DFT results

formula & space group & system & theory & result & experimental value \\
\hline
FeLa2O6Zn & R-3 & - & PBEsol+DMFT & max. long-lived d moment (PM state) 3.802 Bohr magnetons; largest instantaneous d-shell magnetic moment 3.954 Bohr magnetons & - \\
BrHgI & Cmc2_1 & at 1 GPa & DD-RSH-CAM & calculated minimum direct energy gap 3.648 eV; median energy of optical excitations 7.308 eV & BrHgI (alloy, Cmc21) at ambient pressure: band gap = 2.7 eV (approximate absorption edge from UV-vis diffuse reflectance) \\